| Crystal | Space group | System | experiment | Theory | Remark | Result |
|---|---|---|---|---|---|---|
| CuScO$_2$ | P4/mmm | - | - | PBE | - | density 5.451 g/cm³; mean distance to the nearest neighbour 2.052 Å; lattice constant a 3.868 Å; lattice constant c 2.861 Å; mean distance from the Sc site to its 4 nearest neighbours 2.405 Å |
| InBi | P63mc | - | InBi (B10 tetragonal, P4/nmm): Debye temperature 140 K (calorimetric, low-temperature limit) | PBE | - | elastic constant C44 11.22 GPa; Poisson's ratio (Hill average) 0.306; longitudinal speed of sound in a polycrystal 2.694 km/s; transverse speed of sound in a polycrystal 1.425 km/s; elastic Debye temperature 138.4 K |
| TiCrC$_2$ | P4/mmm | - | - | PET-OMat-S (machine-learned potential) | - | volume 9.4 Å³ per atom |
| La$_5$YO$_9$ | Cm | - | - | PBEsol | - | computed smallest direct gap 3.901 eV |
| ordered Cd$_{0.5}$Zn$_{0.5}$S | P3m1 | - | - | PBE | - | volume 23.3 Å³ per atom |
| FeGe$_2$ | Fmmm | - | FeGe2 (tetragonal, I4/mcm): density 7.7 g/cm³ | PBE | - | density 7.737 g/cm³; mean distance to the nearest neighbour 2.524 Å; lattice constant a 4.936 Å; lattice constant b 8.360 Å; lattice constant c 8.368 Å; mean distance from the Ge site to its 15 nearest neighbours 2.909 Å |
| 1T-HfSe2 | P-3m1 | - | - | optB88-vdW | - | volume 25.6 Å³ per atom |
| AlBNP | P-6m2 | - | - | HSE06 | - | computed band gap 0.46 eV |
| Hf$_2$MoTi$_2$N$_5$ | Imm2 | - | - | r2SCAN | - | volume 10.5 Å³ per atom |
| corundum-type In$_2$O$_3$ | R$\bar{3}$c | - | highest zone-centre phonon 590.3 cm⁻¹ (powder, room-temperature Raman scattering) | PBEsol | without LO-TO splitting | highest zone-center phonon 589 cm⁻¹ |
| MgCdZnO$_3$ | Imm2 | uniaxial strain ∥ [100]: +1.5% | - | WC | - | computed band gap 0.71 eV |
| InSe | - | 2D form, ε$_{biax}$ = +1% in plane | - | PBE | - | mean distance to the nearest neighbour 2.685 Å; height between the outermost atoms 5.333 Å; shortest distance from Se to its first shell of neighbours 2.685 Å; longest distance from Se to its first shell of neighbours 2.685 Å |
| InGa5P3As3 | P3m1 | at 3 GPa | - | PBEsol | - | hole mass (harmonic mean over directions) 0.128 m_e |
| Co3Pt2Cu3 | P4mm | -3% biaxial strain in the (001) plane | - | EAM (force field) | - | volume 11.6 Å³ per atom |
| Ba$_2$TiVS$_6$ | P$\bar{3}$m1 | - | - | LDA | - | volume 20.8 Å³ per atom |
| rhombohedral perovskite GaLaO$_3$ | - | (0001) biaxial strain, ε = -1.2% | - | PBE | - | lowest optical phonon at the zone centre (negative if imaginary) -47.90 cm⁻¹ |
| PbCdSe2 | P3m1 | - | - | LDA | - | electron effective mass 0.32 electron masses |
| ordered OsGe$_{0.25}$Si$_{0.75}$ | R3 | (11$\bar{2}$0) biaxial strain, ε = -3% | - | mBJ | doubtful | electron effective mass 0.89 electron masses |
| Sn6S5Se | Amm2 | -3% biaxial strain in the (001) plane | - | LDA | - | computed band gap 0.00 eV |
| InGaZnO4 | R3m | +1% biaxial strain in the (0001) plane | - | PBEsol | - | volume 11.8 Å³ per atom |
| GaBiO4 | P3121 | - | - | HSE06@PBE | - | computed band gap 2.40 eV |
| HfTe2 | P-3m1 | at 2 GPa | HfTe2 (hexagonal, P-3m1) at ambient pressure: a = 3.95, c = 6.66 Å | PBE+D3(BJ) | - | lattice constant a 3.819 Å; lattice constant c 6.412 Å; density 8.891 g/cm³; mean distance to the nearest neighbour 2.850 Å; shortest distance from Hf to its first shell of neighbours 2.850 Å; longest distance from Hf to its first shell of neighbours 2.850 Å |
| VReIr$_6$ | P$\bar{6}$m2 | (10$\bar{1}$0) biaxial strain, ε = -1.5% | - | PBE | - | lattice constant c 4.311 Å; density 20.59 g/cm³; mean distance to the nearest neighbour 2.667 Å; shortest distance from V to its first shell of neighbours 2.665 Å; longest distance from V to its first shell of neighbours 2.762 Å; strain normal to the (10-10) plane 1.030 % |
| SnSb$_2$Te$_4$ | - | 2D form, ε$_{biax}$ = -1.2% in plane | - | PBE | without LO-TO splitting | highest zone-center phonon 167 cm⁻¹ |